{"formula": "Mo3CrN4", "sg": "P-6m2", "case": "+1.6% biaxial strain in the (0001) plane", "xc": "optB88-vdW", "electronic density of states near the Fermi level (within about 0.2 eV) [states/eV per atom]": 0.540}
{"formula": "infinite-layer CaCuO2", "xc": "GGA-PBEsol", "electronic density of states near the Fermi level (within about 0.2 eV) [states/eV per atom]": 0.176, "mean magnitude of the group velocity on the Fermi surface [10⁵ m/s]": 6.695}
{"formula": "Hf3TiC4", "sg": "Pmmm", "case": "+1% biaxial strain in the (001) plane", "xc": "GGA-PBEsol", "electronic density of states near the Fermi level (within about 0.2 eV) [states/eV per atom]": 0.147, "strain energy per atom [meV per atom]": 3.995, "direction-averaged in-plane stress σ_ip (positive for tension) [GPa]": 5.490}
{"formula": "MnFePtNi", "sg": "Pmmm", "xc": "GGA-PBEsol", "remark": "not the ground state", "electronic density of states near the Fermi level (within about 0.2 eV) [states/eV per atom]": 1.160, "degree of spin polarisation around E_F [%]": 25.78, "highest spin magnetic moment among all atomic sites [μ_B]": 2.659}
{"formula": "HfZrV2Si4", "sg": "Pm", "xc": "DFT-LDA", "electronic density of states near the Fermi level (within about 0.2 eV) [states/eV per atom]": 0.647}
{"formula": "Ta3Re7", "sg": "P3m1", "xc": "GGA-PBEsol", "electronic density of states near the Fermi level (within about 0.2 eV) [states/eV per atom]": 0.921}
{"formula": "Ni6TiSi2", "sg": "P-6", "case": "at 9 GPa", "xc": "GGA-PBE", "electronic density of states near the Fermi level (within about 0.2 eV) [states/eV per atom]": 0.348}
{"formula": "Pt2AgZn", "sg": "Pmmm", "case": "+1% biaxial strain in the (100) plane", "xc": "optB88-vdW", "electronic density of states near the Fermi level (within about 0.2 eV) [states/eV per atom]": 0.351, "mean magnitude of the group velocity on the Fermi surface [10⁵ m/s]": 7.713, "strain energy per atom [meV per atom]": 2.082, "direction-averaged in-plane stress σ_ip (positive for tension) [GPa]": 1.913}
{"formula": "Zr2AlC MAX phase", "sg": "P63/mmc", "xc": "DFT-LDA", "electronic density of states near the Fermi level (within about 0.2 eV) [states/eV per atom]": 0.339}
{"formula": "Li", "sg": "Im-3m", "xc": "AM05", "electronic density of states near the Fermi level (within about 0.2 eV) [states/eV per atom]": 0.481, "mean magnitude of the group velocity on the Fermi surface [10⁵ m/s]": 8.351, "orientationally averaged unscreened plasma frequency [eV]": 6.725, "bulk resistivity × MFP, directional mean [10⁻¹⁶ Ω m²]": 9.385, "expt.": "plasma energy = 6.4 eV (Drude fit to optical data)"}
{"formula": "ScRe5Sn2C2", "sg": "I4/mmm", "xc": "GGA-PBE", "remark": "doubtful", "electronic density of states near the Fermi level (within about 0.2 eV) [states/eV per atom]": 0.873}
{"formula": "RbMnTe2", "sg": "I-4m2", "case": "+3% biaxial strain in the (100) plane, other dimensions held", "xc": "GGA-PBE", "electronic density of states near the Fermi level (within about 0.2 eV) [states/eV per atom]": 0.454, "mean magnitude of the group velocity on the Fermi surface [10⁵ m/s]": 3.472, "degree of spin polarisation around E_F [%]": 99.99, "highest spin magnetic moment among all atomic sites [μ_B]": 3.807, "strain energy per atom [meV per atom]": 7.688, "direction-averaged in-plane stress σ_ip (positive for tension) [GPa]": 1.289}
{"formula": "Ti3WC4", "sg": "Pm-3m", "xc": "revPBE", "electronic density of states near the Fermi level (within about 0.2 eV) [states/eV per atom]": 0.321}
{"formula": "Ge3Si2C", "sg": "Imm2", "case": "+3% uniaxial strain along [001]", "xc": "GGA-PBEsol", "electronic density of states near the Fermi level (within about 0.2 eV) [states/eV per atom]": 0.082}
{"formula": "Ba2Cu2PSb", "sg": "P-6m2", "case": "+3% biaxial strain in the (0001) plane, other dimensions held", "xc": "GGA-PBE", "remark": "doubtful", "electronic density of states near the Fermi level (within about 0.2 eV) [states/eV per atom]": 0.175}
{"formula": "RuVO3", "sg": "R3c", "xc": "PBE+rVV10L", "remark": "not the ground state", "electronic density of states near the Fermi level (within about 0.2 eV) [states/eV per atom]": 0.737, "highest spin magnetic moment among all atomic sites [μ_B]": 0.933}